Calculated properties

Calculations on half-Heusler TiCoSb ((001) biaxial strain, ε = +0.75%) with PET-MAD-S 1.6 (machine-learned potential) yield an average lattice thermal conductivity at 300 K of 23.68 W/mK, a κ$_{ph}$(300 K) perpendicular to the c axis of 23.52 W/mK, a κ$_{L}$ along the c axis at 300 K of 24.01 W/mK and a direction-averaged lattice contribution to the thermal conductivity at 300 K with every element isotopically pure of 24.37 W/mK. In the lab, unstrained TiCoSb (F-43m) shows a thermal conductivity of 12 W/(m K) (300 K) and a thermal conductivity of 25 W/(m K) (300 K). In the lab, unstrained TiCoSb (half-Heusler, F-43m) shows a thermal conductivity of 24 W/(m K) (298 K).
With HSE, we obtain for wurtzite ZnO (space group P63mc) (+3% shear strain between [1-100] and [11-20]) an average nearest-neighbor distance ⟨d$_{NN}$⟩ of 1.977 Å, a shortest bond length from Zn to its first coordination sphere of 1.977 Å and a longest Zn bond length in the first coordination shell of 1.987 Å.
Calculations on Bi2 Mg1 Sn1 (space group #122) with PET-OMat-S (machine-learned potential) yield a bulk modulus B of 30 GPa.
With rVV10, we obtain for S3 Sb6 Se2 Te4 (space group #8) (remark: doubtful: the gap is so narrow that the bands may be crossed or inverted) a computed E$_{g}$^dir of 0.175 eV.
Calculations on C1 Ga1 O1 Y1 (space group #166) with SevenNet-l3i5+D3(BJ) (machine-learned potential) yield a bulk modulus B of 149 GPa.
With HSE, we obtain for Na2 S2 Se2 Si1 Zn1 (space group #42) ((010) biaxial strain, ε = +2.4%) a computed energy gap of 2.1 eV.
Calculations on Co3 Cs1 K2 Se6 (space group #12) with DFT-LDA yield a heat of formation of -0.6 eV per atom.
With GGA-PBEsol, we obtain for Al5 As2 Bi1 P2 (space group #160) a lowest q = 0 optical phonon frequency ν$_{opt}$ (minus sign if imaginary) of 32.84 cm⁻¹.
Calculations on In2GaAlP4 (space group R3m) (on the lattice of In2GaAlAs4) with r²SCAN yield an average nearest-neighbor distance ⟨d$_{NN}$⟩ of 2.494 Å and an average P-site bond length (4 nearest neighbors) of 2.553 Å.
With GGA-PBEsol, we obtain for Al1 Ga1 Hg1 Te4 (space group #82) an atomic volume of 32 Å³ per atom.
Calculations on Ga5P4Sb (space group Imm2) (on the lattice of In5P4Sb) with HSE yield a computed energy gap of 0.0 eV.
With SevenNet-l3i5+D3(BJ) (machine-learned potential), we obtain for 1T-PtS$_{2}$ ((10$\bar{1}$0) biaxial strain, ε = -1.5%) a lowest q = 0 optical phonon frequency ν$_{opt}$ (minus sign if imaginary) of 236.8 cm⁻¹.